Computed values

## CrGaPt (space group P3m1)
DFT-LDA results
magnetic moment: 1.18 μB per atom

## AlFeGa (space group I4mm), at 6 GPa
PBEsol+DMFT results
calculated energy band gap: 0.00 eV

## AlNb4 (space group Fmmm)
GGA-PBEsol results
electronic density of states near the Fermi level (within about 0.2 eV): 0.970 states/eV per atom

## Ca2Fe3O8Sc (space group Cm)
PBEsol+DMFT results
calculated energy band gap: 2.96 eV

## Ga2PdSc2 (space group Amm2)
MACE-MPA-0 (machine-learned potential) results
remark: without LO-TO splitting
highest-frequency Γ mode without LO–TO splitting: 240 cm-1

## C17H10N5O8Se4 (space group P-1)
HSE06+D3(BJ) results
remark: doubtful: the cell isn't fully relaxed
volume per atom: 12.1 Å³/atom

## AsCoRu (space group F-43m)
MS-B86bl results
formation enthalpy: 0.00 eV/atom

## Ge3O8Sn5 (space group P4mm), P4mm-ordered, unlike-pair fraction 33%
SCAN results
remark: doubtful: it includes the strain energy of another functional's geometry
energy relative to the P4mm ordering with 50% unlike pairs: 4.017 meV per atom

## Cu (space group Fm-3m)
SevenNet-l3i5 (machine-learned potential) results
volume per atom: 11.8 Å³/atom
observed: volume 11.81 Å³/atom (diffraction)

## Mn2O3 (space group R-3), -3% (0001) biaxial strain
r2SCAN meta-GGA results
lattice parameter along the a axis: 10.05 Å
c lattice constant: 26.30 Å
theoretical density: 5.464 g/cm3
mean distance to the closest neighbouring atom: 1.921 Å
distance from manganese to the closest atom in its first coordination shell: 1.879 Å
longest Mn–neighbour distance in the first coordination sphere: 2.683 Å
observed: unstrained Mn2O3 (R-3): a = 10.304, c = 25.769 Å (diffraction); unstrained Mn2O3 (α, Ia-3): density 4.89 g/cm³ (298 K)

## C12H8N2Se4 (space group P-1)
DD-RSH-CAM results
calculated smallest direct gap: 1.880 eV

## Co2MoPt (space group I4/mmm), at 2.5 GPa
PET-OMat-S (machine-learned potential) results
volume per atom: 12.9 Å³/atom

## MgO4Ru (space group I41/a)
GGA-PBEsol results
remark: doubtful
volume per atom: 10.5 Å³/atom

## Co3Cu2Ni (space group P4mm)
DFT-LDA results
electronic density of states near the Fermi level (within about 0.2 eV): 1.015 states/eV per atom
spin polarization near EF: -62.81 %
maximum local spin moment: 1.535 Bohr magnetons

## Ni5Pd2Pt (space group Cmmm)
PET-OMat-S (machine-learned potential) results
volume per atom: 12.6 Å³/atom

## rhombohedral Ba2BiO6Ta, at 12 GPa
CHGNet 0.3.0 (machine-learned potential) results
volume per atom: 15.0 Å³/atom